DFT-r2SCAN run on HgSiSF6 (space group P-1) finished: density = 5.04 g/cm³, cohesive energy = 3.84 eV/atom
DFT-r2SCAN run on MgCuZn3 (space group R3m, #160) finished: density = 6.45 g/cm³, cohesive energy = 2.12 eV/atom, states at Fermi level = 0.261 per eV per atom
r²SCAN+U run on Y3NiO6 (space group P21/c, #14) finished: density = 5.60 g/cm³, energy above competing phases = 87 meV/atom
DFT-r2SCAN run on Nb2V5Cu3 (space group P4/nmm, #129) finished: density = 7.52 g/cm³, energy above competing phases = 73 meV/atom, cohesive energy = 4.76 eV/atom, states at Fermi level = 0.84 per eV per atom
DFT-r2SCAN run on RuO(OH) (space group Pmn21, #31) finished: density = 6.65 g/cm³, energy above competing phases = 68 meV/atom, cohesive energy = 4.57 eV/atom, states at Fermi level = 0.27 per eV per atom
DFT-r2SCAN run on La2O3 (space group I-43d, #220) finished: density = 6.80 g/cm³, cohesive energy = 6.61 eV/atom [expt.: La2O3 (P-3m1): density 6.51 g/cm³ (approximate), cohesive energy 7.03 eV per atom (with the zero-point motion left in, extrapolated to 0 K, from enthalpies of formation and atomisation)]
DFT-r2SCAN run on LuFe6Co4Si2 (space group Immm, #71) finished: density = 8.19 g/cm³, energy above competing phases = 112 meV/atom, cohesive energy = 4.92 eV/atom, states at Fermi level = 0.66 per eV per atom
DFT-r2SCAN run on Mn2Ni3Si3 (space group P21/m) finished: density = 6.37 g/cm³, energy above competing phases = 51 meV/atom, cohesive energy = 4.77 eV/atom, states at Fermi level = 0.29 per eV per atom